DFT results

- yttrium(III) fluoride(10$\bar{1}$0) slab (P$\bar{3}$m1, no. 164), d$_{slab}$ = 17.0 Å: PBE (remark: doubtful: it includes the strain energy of another functional's geometry) surface formation energy 0.25 J m⁻²
- CdHgTe2 (R3m), neutral Te-on-Cd antisite, 28-atom cell, from the pure elements: MACE-MPA-0 (machine-learned potential) formation energy 1.87 eV
- Bi2 Sb4 Se6 Te3 (C2/m, no. 12), isolated sheet, layer count 1: PBE+D3 conduction band minimum below the vacuum level 4.63 eV
- Al1 In2 N3 (P3m1, no. 156), O$_{\mathrm{N}}$ (site 6 of 6), 1 in every 18 substituted: PBE+D3 (remark: doubtful: it includes the strain energy of another functional's geometry) substitution energy -1.78 eV
- B2 FeCo: vdW-DF-cx magnetization M 2.24 μ_B/atom; vs experiment: saturation moment per atom 2.42 μB (magnetization)
- elemental tin, (111)-oriented film, ≈8 Å thick, Sn → Ge substitution at the outermost Sn sites: r²SCAN (remark: doubtful) electron work function 4.44 eV
- Mo1 Ru1(110) slab (Pm$\bar{3}$m, no. 221), d$_{slab}$ = 11.0 Å: PBE (remark: doubtful: the cells may differ in a second way, such as a distortion that only some of them made, so their differences needn't come from the stated change) near-Fermi-level density of states (DOS, window half-width ≈ 0.2 eV) 1.029 states/eV per atom
- diarsenic tritelluride (C2/m, no. 12), isolated sheet, 2-layer-thick film: PBE+D3(BJ) average nearest-neighbor distance ⟨d$_{NN}$⟩ 2.738 Å, distance between the outermost atomic planes 13.24 Å, mean interlayer d-spacing 7.040 Å